Computed values

Compound & Space group & Method & Atomic volume [A^3/atom] & lab value \\
\hline
ordered Mg0.5Zn0.5WO4 & P2 & DFT (PBEsol) & 11.0 & - \\
ordered Si1.5Ge0.5N2O & P1 & r2SCAN meta-GGA & 12.3 & - \\
BeZn2SSe2 & P3m1 & DFT (PBEsol) & 19.6 & - \\
thortveitite-type indium germanate & - & DFT (PBE) & 13.5 & volume = 12.54 Å³/atom (diffraction) \\
InGa2Sb2As & P3m1 & PET-OMat-S (machine-learned potential) & 30.1 & - \\
L10 PdPt & P4/mmm & EAM (force field) & 14.7 & - \\
ordered Sr2Au2As0.5P0.5Bi & Imm2 & PET-OMat-S (machine-learned potential) & 27.8 & - \\
ordered In0.8Al0.2P0.6Sb0.3As0.1 & Pm & DFT-LDA & 26.6 & - \\
Hf5Zr & P-6m2 & DFT (PBEsol) & 21.7 & - \\
rock salt holmium bismuthide & - & DFT (PBEsol) & 31.0 & volume = 30.20 Å³/atom (diffraction) \\
ordered Sc0.25Al0.75N & Pm-3m & DFT-LDA & 8.9 & - \\
InGa2As3 & Imm2 & r2SCAN meta-GGA & 24.5 & - \\
Ga4Te5S & P1 & PET-OMAD-S (machine-learned potential) & 29.2 & - \\
Sc4YN5 & C2/m & DFT (PBEsol) & 11.8 & - \\
ordered Mg0.25Cd0.25Zn0.5S & Cm & DFT-LDA & 21.0 & - \\
Ga4Sb3As & P-43m & MACE-MPA-0 (machine-learned potential) & 28.3 & - \\